[LDA] La2FeAlO6 (space group P4/mmm): density of states within about 0.2 eV of the Fermi level = 0.262 states/eV per atom, spin polarisation near the Fermi level = -56.73 %
[GGA-PBEsol] TaGe (tantalum germanide) (space group F-43m): density of states within about 0.2 eV of the Fermi level = 0.805 states/eV per atom, mean Fermi velocity = 3.912 10⁵ m/s
[GGA-PBE] Co-Cu compound CoCu₃ (space group Pmmm), +2% biaxial strain parallel to (001): density of states within about 0.2 eV of the Fermi level = 0.913 states/eV per atom, mean Fermi velocity = 2.883 10⁵ m/s, spin polarisation near the Fermi level = -66.52 %, largest spin moment on one atom = 1.615 μB, energy relative to the unstrained cell = 8.621 meV/atom, mean in-plane stress, positive in tension = 5.305 GPa
[GGA-PBEsol] Ti-Co-Al compound TiCo₂Al (space group P4/mmm): density of states within about 0.2 eV of the Fermi level = 0.654 states/eV per atom, mean Fermi velocity = 2.854 10⁵ m/s, spin polarisation near the Fermi level = 18.98 %, largest spin moment on one atom = 0.365 μB [measured: TiCo2Al (Fm-3m): ordered moment 0.35 μB (for Co)]
[GGA-PBEsol] Li6CSe (space group P-6m2), at 3 GPa: density of states within about 0.2 eV of the Fermi level = 0.107 states/eV per atom
[GGA-PBE] WMo3S12, sheet: density of states within about 0.2 eV of the Fermi level = 0.349 states/eV per atom
[SCAN] NbZrC2 (space group R-3m), on the lattice of HfZrC2: density of states within about 0.2 eV of the Fermi level = 0.327 states/eV per atom, mean Fermi velocity = 6.290 10⁵ m/s
[GGA-PBEsol] SnCN2 (space group Ima2): density of states within about 0.2 eV of the Fermi level = 0.083 states/eV per atom
[r²SCAN] cubic LuH₂, +0.5% biaxial strain parallel to (111): density of states within about 0.2 eV of the Fermi level = 0.183 states/eV per atom, mean Fermi velocity = 7.642 10⁵ m/s, energy relative to the unstrained cell = 0.157 meV/atom, mean in-plane stress, positive in tension = 1.180 GPa
[GGA-PBEsol] VWSi4 (space group C2/m), +2% uniaxial strain along [010]: density of states within about 0.2 eV of the Fermi level = 0.326 states/eV per atom, energy relative to the unstrained cell = 3.893 meV/atom, uniaxial stress, positive in tension = 4.870 GPa
[GGA-PBEsol] ordered PdGe₀.₅Si₀.₅ (space group Pmn2₁), +2% biaxial strain parallel to (100), zero out-of-plane strain: density of states within about 0.2 eV of the Fermi level = 0.271 states/eV per atom, energy relative to the unstrained cell = 10.94 meV/atom, mean in-plane stress, positive in tension = 5.881 GPa
[GGA-PBE] cubic SrMoO₃: density of states within about 0.2 eV of the Fermi level = 0.374 states/eV per atom, shear modulus (Hill average) = 78.83 GPa, Young's modulus (Hill average) = 206.9 GPa, elastic constant C11 = 328.3 GPa, elastic constant C12 = 111.7 GPa, elastic constant C44 = 63.59 GPa [measured: shear modulus 70 GPa (cubic perovskite)]
[SCAN] Mo₂TiN₃ (molybdenum titanium nitride) (space group P-3m1), 1.5 GPa: density of states within about 0.2 eV of the Fermi level = 0.458 states/eV per atom
[GGA-PBEsol] KTiSSe (space group Pmm2): density of states within about 0.2 eV of the Fermi level = 0.635 states/eV per atom, mean Fermi velocity = 1.301 10⁵ m/s, spin polarisation near the Fermi level = 82.98 %, largest spin moment on one atom = 0.844 μB
[LDA] ordered NiSi₀.₇₅Ge₀.₂₅ (space group Pm), -3.6% biaxial strain parallel to (010): density of states within about 0.2 eV of the Fermi level = 0.251 states/eV per atom
[GFN1-xTB (tight binding)] SiC (space group R-3m): density of states within about 0.2 eV of the Fermi level = 0.139 states/eV per atom